Task: estimate the PBEsol result for CoCu [R-3m].
Answer: net magnetization 0.77 μ_B/atom

Q: What does PBEsol give for Co$_3$GeHf$_3$Si$_2$ [P$\bar{6}$] (+4.5% shear strain between [11-20] and [0001])?
A: The net magnetization is 0.00 μ_B/atom.

Task: estimate the revTPSS result for B$_4$CoFe$_3$ [Pm] (-3.6% biaxial strain in the (010) plane).
Answer: net magnetization 0.40 μ_B/atom

Task: estimate the PBEsol result for Fe$_2$O$_5$Sr$_3$ [Immm] (-1% biaxial strain in the (001) plane) (remark: doubtful).
Answer: net magnetization 0.50 μ_B/atom

Task: estimate the PBEsol result for CdCrSi [C2] (on the lattice of PbCrSi) (remark: doubtful).
Answer: net magnetization 0.23 μ_B/atom

Task: estimate the PBE result for TiZn$_2$ [P6$_3$/mmc] (-1.5% uniaxial strain along [11-20], other dimensions held).
Answer: net magnetization 0.41 μ_B/atom

Q: What does LDA give for dhcp cobalt metal [P6$_3$/mmc]?
A: The net magnetization is 1.53 μ_B/atom.
As measured, Co (phase not stated) has a saturation moment per atom of 1.71 μB (ground state).

Q: What does revTPSS give for CFeO$_2$Sr [P4/mmm] (-4.5% uniaxial strain along [001], other dimensions held)?
A: The net magnetization is 0.33 μ_B/atom.

Task: estimate the PBE result for FeGe$_2$Rh$_4$Sn [Pbam].
Answer: net magnetization 0.33 μ_B/atom

Task: estimate the PBE+U result for Cr$_2$F$_{13}$Na$_5$ [C2/m].
Answer: net magnetization 0.20 μ_B/atom

Q: What does LDA give for Fe$_5$Ni$_4$Pt [P4/mmm]?
A: The net magnetization is 1.55 μ_B/atom.

Task: estimate the PBE+U result for La$_3$MnO$_6$ [Cmc2$_1$].
Answer: net magnetization 0.40 μ_B/atom

Task: estimate the LDA (VWN) result for chromium thiobromide (CrSBr) [Pmmn] (-1.6% uniaxial strain along [001]).
Answer: net magnetization 1.00 μ_B/atom
When unstrained CrSBr (orthorhombic layered van der Waals, Pmmn) is measured, the saturation moment per atom is 0.9167 μB (single crystal, in a saturating field, magnetization).

Q: What does LDA give for AgCoCu [Imm2]?
A: The net magnetization is 0.53 μ_B/atom.

Q: What does PBE give for MnTe$_3$Zn$_2$ [Cm] (-0.8% uniaxial strain along [100])?
A: The net magnetization is 0.00 μ_B/atom.

Task: estimate the r²SCAN result for manganese(II) orthogermanate (Mn$_2$GeO$_4$) [P2$_1$2$_1$2$_1$].
Answer: net magnetization 0.00 μ_B/atom

Q: What does PBE give for Fe$_3$MnPd$_2$Pt$_2$ [P4mm] (-3.6% uniaxial strain along [001])?
A: The net magnetization is 1.79 μ_B/atom.

Q: What does PBEsol give for Heusler Co2MnSi [Fm-3m] (+2.25% shear strain between [110] and [001])?
A: The net magnetization is 1.25 μ_B/atom.
In the lab, unstrained Co2MnSi (L2_1 full Heusler, Fm-3m) shows a saturation moment per atom of 1.268 μB (4 K, neutron diffraction).

Task: estimate the PBEsol result for La$_2$MnO$_6$Sn [C2/m] (+2% uniaxial strain along [100], other dimensions held).
Answer: net magnetization 0.50 μ_B/atom

Q: What does PBE give for MnCo7 [Cmm2]?
A: The net magnetization is 1.77 μ_B/atom.

Q: What does SCAN give for CoMn [Pm$\bar{3}$m]?
A: The net magnetization is 2.06 μ_B/atom.

Task: estimate the HSEsol result for AuOSeV [Pmm2].
Answer: net magnetization 0.40 μ_B/atom

Q: What does PBE give for Fe$_2$Ni$_4$PdPt [Pmmm] (+2% biaxial strain in the (001) plane)?
A: The net magnetization is 1.19 μ_B/atom.

Q: What does PW91 give for CFeV [P3m1] (+1.6% uniaxial strain along [0001])?
A: The net magnetization is 0.42 μ_B/atom.